Computed values

| Formula | Space group | Case | Method | Remark | Volume [Å³ per atom] | measured |
|---|---|---|---|---|---|---|
| AlGa₃In₂P₆ | Cm, no. 8 | - | GGA-PBEsol | - | 22 | - |
| AlFe₂Mo | I4/mmm, no. 139 | - | EAM (force field) | doubtful | 14 | - |
| TiGeSi2O8 | P3m1 | at 15 GPa | GGA-PBEsol | - | 18 | - |
| InGa2As3 | P3m1 | - | DFT-LDA | - | 24 | - |
| rutile TiO2 | P42/mnm | - | GGA-PBEsol | - | 10 | volume = 10.39 Å³/atom (300 K, diffraction) |
| C₂GeSn | R3m, no. 160 | - | GGA-PBE | - | 15 | - |
| WReS2Se2 | P3m1 | - | rev-vdW-DF2 | - | 19 | - |
| O₆Ru₂SnSr | Fm3̄m, no. 225 | - | SevenNet-0 (machine-learned potential) | - | 13 | - |
| Ni | I4/mmm | at 4 GPa | AM05 | - | 10 | Ni (Fm-3m) at ambient pressure: volume = 10.94 Å³/atom (diffraction) |
| Cu2AgAl2 | R-3m | - | GGA-PBEsol | - | 14 | - |
| Br₂Li₄SrTe₂ | P4/mmm, no. 123 | - | GGA-PBE | - | 30 | - |
| SSeZn₂ | R3m, no. 160 | - | optB88-vdW | - | 22 | - |
| löllingite-type As₂Ru | - | ε_[010] = -1.5%, uniaxial | SevenNet-l3i5 (machine-learned potential) | - | 17 | unstrained As2Ru (Pnnm): volume = 16.61 Å³/atom (diffraction) |
| H₂NbSc | Pmmm, no. 47 | +3.6% biaxial strain parallel to (100) | GGA-PBE | - | 12 | - |
| BeCd₂HgTe₄ | Pm, no. 6 | -1.5% biaxial strain parallel to (010) | GGA-PBE | - | 32 | - |
| S₂Zr | P4₂/nmc, no. 137 | - | r²SCAN | - | 21 | - |